Simulation summary

- trigonal MgCd$_{2}$BeS$_{4}$ (magnesium cadmium beryllium sulfide) (No. 156): PET-OMat-S (machine-learned potential) shear modulus (VRH average) 15.41 GPa, VRH-averaged elastic modulus E 42.44 GPa, elastic stiffness coefficient c$_{11}$ 70.26 GPa, elastic stiffness coefficient c$_{12}$ 47.65 GPa, elastic stiffness coefficient c$_{13}$ 43.72 GPa, elastic stiffness coefficient c$_{33}$ 116.0 GPa
- orthorhombic intermetallic Gd$_{2}$LaAu$_{4}$Al$_{4}$ (No. 71): PBE+U E$_{form}$ -0.7 eV atom⁻¹
- hexagonal SnO (tin oxide) (No. 186): r2SCAN+rVV10 calculated minimum direct energy gap 1.464 eV [measured: SnO (P4/nmm): smallest direct gap = 2.27 eV]
- orthorhombic SnF$_{2}$Br$_{2}$ (No. 65), (010)-plane biaxial strain: +1.2%: rVV10 strain-induced change in total energy 2.705 meV/atom, mean in-plane stress σ$_{∥}$ (positive = tensile) 1.239 GPa
- cubic CrS$_{2}$ (chromium sulfide) (No. 227), initial symmetry R$\bar{3}$m: LDA (remark: doubtful: it includes the strain energy of another functional's geometry) relative energy (octahedral 1T polymorph taken as zero) 32.34 meV/atom
- Sc5InN6 (Cmmm), +2% biaxial strain in the (100) plane: SevenNet-l3i5 (machine-learned potential) cell volume per atom 12 Å³/atom
- rock-salt SrO: PBE+D3 cell volume per atom 17 Å³/atom [measured: volume = 17.01 Å³/atom (diffraction)]
- Ru3Co5 (Pmm2), +3% biaxial strain in the (010) plane: LDA maximum first-shell Co–neighbour separation r$_{max}$ 2.673 angstrom, strain component in the direction normal to (010) -1.680 %
- Hf$_{4}$S$_{3}$Te$_{3}$Se$_{2}$, atomically thin sheet, +2% in-plane biaxial strain: LAK calculated bandgap energy 0.3 eV
- cubic Zn$_{4}$VN$_{4}$ (zinc vanadium nitride) (No. 215), at 10 GPa: WC calculated bandgap energy 0.0 eV
- tetragonal LiCrNbO$_{4}$ (lithium chromium niobium oxide) (No. 95): PBEsol cell volume per atom 11 Å³/atom
- orthorhombic TiSnO$_{4}$ (titanium tin oxide) (No. 65): AM05 (remark: without LO-TO splitting) ω$_{max}$(Γ) 754 1/cm